MoNi3 [Pmmn] / GGA-PBEsol / mean atomic volume 11.4 A^3/atom; vs observed: volume = 11.90 Å³/atom (diffraction)
NaBiTe$_{2}$ [I4$_{1}$/amd] / r²SCAN / theoretical density 6.231 g/cm3 / nearest-neighbor distance averaged over all atoms 3.139 Å / lattice parameter a 6.313 Å / cell length c 13.03 Å / shortest Bi–X distance (X any atom) 3.132 Å
GaHfTaO6 [P42nm], at 7.5 GPa / TPSS / hole eff. mass (directional harmonic avg.) 1.813 m_e
BN, 2D slab, in-plane strain: +1%, biaxial / HSE / E$_{vac}$ − E$_{CBM}$ 1.01 eV
cubic CsPbBr3 [Pm-3m], +1.2% uniaxial strain along [110] / HSE06@PBE / calculated E$_{gap}$ 2.36 eV
HfZr$_{2}$WC$_{4}$ [Cm], +1% strain applied along the [001] axis / TPSS / calculated E$_{gap}$ 0.00 eV
Mg$_{2}$HfGeO$_{6}$ [R3] / GGA-PBEsol (remark: doubtful) / hole eff. mass (directional harmonic avg.) 1.662 m_e
SnCuO$_{2}$, 2D slab, uniaxial strain of -1.2% in the sheet plane, transverse to the shortest primitive vector / MACE-MPA-0 (machine-learned potential) / strain energy per atom 0.599 meV/atom / in-plane uniaxial stress (+ tensile, − compressive) -0.425 N/m
CuPt-ordered In$_{0.5}$Al$_{0.5}$P [R3m] / DFT-LDA (remark: doubtful: it includes the strain energy of another functional's geometry) / E$_{f}$ -0.37 eV/atom
ordered W$_{0.75}$Mo$_{0.25}$S$_{0.5}$Se$_{1.5}$ [P3m1], -3% strain applied along the [1$\bar{1}$00] axis / HSE06@PBE / calculated minimum direct energy gap 1.841 eV
La$_{2}$YAlO$_{6}$ [P4/mmm] / GGA-PBE / lowest zone-center optical phonon frequency (negative if imaginary) -266.4 cm^-1
Co$_{3}$Pt$_{2}$Ni$_{3}$ [P$\bar{4}$m2], (001) plane strained biaxially by +1.6% / DFT-LDA (remark: doubtful) / direction-averaged in-plane stress σ$_{ip}$ (positive for tension) 4.330 GPa
CeOS [F-43m] / B3LYP / calculated E$_{gap}$ 2.51 eV
LaZr$_{3}$Si$_{4}$ [Pm], -2.25% (001) biaxial strain, out-of-plane dimension fixed / r²SCAN / near-Fermi-level density of states (DOS, window half-width ≈ 0.2 eV) 0.404 states/eV per atom / strain energy per atom 18.16 meV/atom / direction-averaged in-plane stress σ$_{ip}$ (positive for tension) -6.906 GPa
Li$_{2}$PbNP [P4/mmm], lattice parameters set to Li$_{2}$PbNAs values / PET-OMAD-S (machine-learned potential) / elastic constant C$_{44}$ 18.99 GPa
TbGdFe8B2 [P6/mmm] / PBE+U / lattice parameter a 5.076 Å / cell length c 7.041 Å
Co$_{3}$PdNi$_{2}$ [P3m1] / EAM (force field) / bulk modulus 174 GPa
HfZr$_{5}$N$_{6}$ [Cm], (001) plane strained biaxially by -2.4% / GGA-PBEsol / lattice parameter a 11.87 Å / unit cell dimension b 3.081 Å / cell length c 7.830 Å / theoretical density 8.753 g/cm3 / nearest-neighbor distance averaged over all atoms 2.218 Å / minimum first-shell coordination distance d$_{min}$ of Zr 2.217 Å
ZnMn2O4 [Imma], +1% biaxial strain in the (001) plane, other dimensions held / GGA-PBE / magnetization M 0.29 μB per atom
rhodochrosite (MnCO3) [R-3c] / GGA-PBE / calculated E$_{gap}$ 2.41 eV
PtSeTe [P3m1] / PBE+D3(BJ) / near-Fermi-level density of states (DOS, window half-width ≈ 0.2 eV) 0.328 states/eV per atom / average v$_{F}$ 5.357 10⁵ m/s / Hill shear modulus 41.76 GPa / E$_{VRH}$ 105.7 GPa / elastic constant C$_{11}$ 174.5 GPa / elastic constant C$_{12}$ 59.94 GPa
B3 MgO / GGA-PBEsol / calculated minimum direct energy gap 3.376 eV; vs observed: MgO (Fm-3m): band gap = 7.8 eV (direct)
10H-ZnS [P6$_{3}$mc], -1.5% strain applied along the [11$\bar{2}$0] axis / PET-MAD-S 1.6+D3(BJ) (machine-learned potential) / mean atomic volume 19.2 A^3/atom; vs observed: unstrained ZnS (10-layer polytype, P63mc): volume = 19.76 Å³/atom (diffraction)
MgAl$_{2}$ZrO$_{6}$ [P4/mmm] / GGA-PBEsol / mean atomic volume 9.5 A^3/atom